| compound | symmetry | case | theory | remark | computed Eg [eV] | observed |
|---|---|---|---|---|---|---|
| HfMg2SiO6 | R3 | - | GW (G0W0@PBE) | - | 6.91 | - |
| TiHf3O8 | P-43m | - | DFT (r2SCAN) | - | 3.82 | - |
| wurtzite AlSb | P63mc | - | GW (G0W0@PBE) | - | 1.70 | AlSb (sphalerite, F-43m): band gap = 1.6 eV (298 K) |
| ferroelectric TaLiO3 | R3c | +1% biaxial strain parallel to (0001), zero out-of-plane strain | PBE0@PBE | - | 6.22 | unstrained TaLiO3 (R3c): optical gap = 4.64 eV (single crystal, optical absorption) |
| alpha-Ge3N4 | - | -1.6% (0001) biaxial strain | DFT-PBE | - | 2.31 | - |
| Hf2PbBaO6 | P4/mmm | - | HSE06@PBE | - | 4.86 | - |
| MnTiSr2O6 | P4/mmm | - | DFT-PBE | not the ground state | 0.00 | - |
| NbAlPb2O6 | P4/mmm | - | WC | - | 0.91 | - |
| PbSi2N4 | I-42d | - | mBJ | - | 1.49 | - |
| B2CS | P3m1 | - | HSE06@PBE | - | 2.38 | - |
| In4ZnCdO8 | F-43m | +1.5% strain applied along the [001] axis | DFT-PBE | - | 0.96 | - |
| Ga5P2As2Sb | Cm | +2% biaxial strain in the (001) plane, other dimensions held | HSE06@PBE | - | 1.03 | - |